Computed values

orthorhombic LaAlN2 (No. 61) | HSE06 | magnetic moment per atom: 0.00 Bohr magnetons per atom
hexagonal cobaltous sulfide (No. 186) | r2SCAN | calculated band-gap energy: 0.54 eV
monoclinic Cu2Ti3O8 (No. 12), start: r²SCAN | spin-polarised G0W0 from r2SCAN (with r2SCAN+U's spin-orbit coupling added) | spin–orbit-corrected G₀W₀(r²SCAN) bandgap: 2.39 eV | energy separation between spin-up and spin-down conduction band minima from single-shot GW on r2SCAN with SOC: 0.00 eV | position of the lowest empty d state relative to the CBM from r²SCAN-based G₀W₀ with spin-orbit coupling: 0.00 eV
monoclinic Hf4Si3AsTe4 (No. 11) | r2SCAN | V/N: 23.4 Å^3/atom
tetragonal Pt8Te (No. 139) | r2SCAN+rVV10 | ΔHf: 0.03 eV atom⁻¹
tetragonal CuGeSiBAs4 (No. 82) | r2SCAN | shear modulus of elasticity: 60 GPa | Young's modulus (Y): 147 GPa
trigonal Sc4Nb5C4N5 (No. 164) | r2SCAN | V/N: 11.2 Å^3/atom
monoclinic Se2S (No. 14), temperature: 900, bands: hse06, carriers: electrons, doping: 19 | phonons at Γ and the response to a field (r2SCAN) | εs (AMSET input): 6.4 | effective polar-optical-phonon (POP) energy: 6 meV
Cu7B6Se6 (P-1) | r2SCAN | magnetic moment per atom: 0.00 Bohr magnetons per atom
Hf2Sn4Ta2O13 (C2221), (111) surface | r2SCAN | surface formation energy: 0.80 J/m²
tetragonal silicon(IV) oxide (No. 122), temperature: 300 | Boltzmann equation in PET-MAD, on a structure that the potential relaxed and DFT didn't | wave-like tunneling fraction of κL at room temperature from the Boltzmann transport equation with a machine learning potential: 4.59 % | 4-phonon scattering normalised by total scattering for heat-transporting modes at room temperature (phonon Boltzmann equation, MLFF): 23.2 % | cutoff MFP giving half of the total lattice thermal conductivity at room temperature by the BTE with a machine-learned force field: 12.8 nm | phonon thermal conductivity along a at room temperature from the BTE with MLIP force constants: 14.06 W/(m K) | BTE-calculated LTC along the b axis at room temperature using a machine-learning force field (MLFF): 14.06 W/(m K) | c-axis κ_lat at room temperature from Boltzmann transport with a machine-learned force field: 11.10 W/(m K) [measured: SiO2 (quartz, P3121): thermal conductivity 7.243 W/(m K) (single crystal, in the basal plane, 273 K); SiO2 (α-quartz, P3121): thermal conductivity 8.8 W/(m K) (single crystal, along c, 350 K)]
trigonal ordered HgSe0.2S0.8 (No. 156) | r2SCAN+rVV10, with independent particles | imaginary part of the film's refractive index at 193 nm: 1.40 | film n at 193 nm: 2.61 | thickness for OD 3 at 193 nm: 73 nm
triclinic Y3Cu8MgO16 (No. 1) | r2SCAN+U | V/N: 10.6 Å^3/atom
cadmium germanium diphosphide chalcopyrite | r2SCAN | calculated band-gap energy: 1.23 eV [measured: band gap 1.72 eV]
monoclinic Sb2O2ClF (No. 7), (110) face | r2SCAN+rVV10 | surface formation energy: 0.22 J/m²
NaCaMgAlS4 (Pc) | r2SCAN | r2SCAN high-frequency relative permittivity: 3.71
tetragonal scandium orthoniobate (No. 80) | HSE06 | calculated band-gap energy: 3.93 eV [measured: ScNbO4 (monoclinic wolframite-type, P2/c): band gap 4.8 eV (powder, UV-vis diffuse reflectance)]
orthorhombic Al3SbTe3 (No. 25) | r2SCAN+rVV10 | ΔHf: -0.43 eV atom⁻¹
trigonal Mg5Ag5Sb (No. 156) | r2SCAN+rVV10 | ΔHf: -0.17 eV atom⁻¹
rhombohedral titanium(IV) oxide (No. 148) | HSE06+D3 | magnetic moment per atom: 0.00 Bohr magnetons per atom
orthorhombic Be2Ge3O8 (No. 31), (010) face | r2SCAN | surface formation energy: 0.75 J/m²
rhombohedral Pb4Sb2Te (No. 166) | r2SCAN (remark: only rough, in a semimetal) | ωp,mid/ωp,max (principal values): 1
PbSn3Se4 (P21/m), temperature: 900, bands: hse06, carriers: electrons, doping: 19 | phonons at Γ and the response to a field (r2SCAN+rVV10) | εs (AMSET input): 34.2 | effective polar-optical-phonon (POP) energy: 21 meV
monoclinic BiSb3I2 (No. 12) | r2SCAN+rVV10 | calculated density: 6.27 g/cc | formation energy with respect to competing phases: 43 meV atom⁻¹ | cohesive energy Ec: 2.49 eV atom⁻¹ | N(EF): 0.03 per eV per atom